GdFeB4 (Pbam) by r2SCAN meta-GGA => computed band gap Eg 0.0 eV
ZnCr2Te4 (Fd-3m) by r2SCAN+rVV10 => computed band gap Eg 0.0 eV
KNaSO₄ (No. 156) by HSE06 hybrid DFT => computed band gap Eg 7.2 eV
ScHf3 (P63/mmc) by r2SCAN meta-GGA => computed band gap Eg 0.0 eV
Ca₂FeAlPO₃ (No. 129) by r2SCAN meta-GGA => computed band gap Eg 0.0 eV
Li4Sr3Ge2N6 (C2/m) by r2SCANh => computed band gap Eg 3.4 eV
NdMoO4 (C2/c) by HSE06 hybrid DFT (remark: 4f levels left out) => computed band gap Eg 1.3 eV
CoTeO4 (P21/c) by r2SCAN meta-GGA => computed band gap Eg 0.4 eV; vs experimental value: band gap = 2.42 eV (dirutile-type monoclinic, optical absorption spectroscopy)
La2I3Cl3 (P-6) by QSGW => computed band gap Eg 5.4 eV
Zr₂Ni (No. 139) by r2SCAN meta-GGA => computed band gap Eg 0.0 eV; vs experimental value: Zr2Ni (I4/mcm): band gap = 0 eV (a metal, no gap)
Cu2TeBr (P4mm) by r2SCAN meta-GGA => computed band gap Eg 0.0 eV
lithium hafnate (No. 65) by HSE06 hybrid DFT => computed band gap Eg 5.7 eV
Lu2MgS4 (Fd-3m) by HSE06 hybrid DFT => computed band gap Eg 2.9 eV
Ga₂AlN₃ (No. 36) by DD-r2SCANH with spin-orbit coupling => computed band gap Eg 4.7 eV; vs experimental value: Ga2AlN3 (alloy, P63mc): band gap = 4.09 eV (film, photoluminescence peak)
RbCu₃Se₂ (No. 12) by HSE06 hybrid DFT => computed band gap Eg 1.1 eV
V₅SiB₂ (No. 140) by GGA-PBEsol => computed band gap Eg 0.0 eV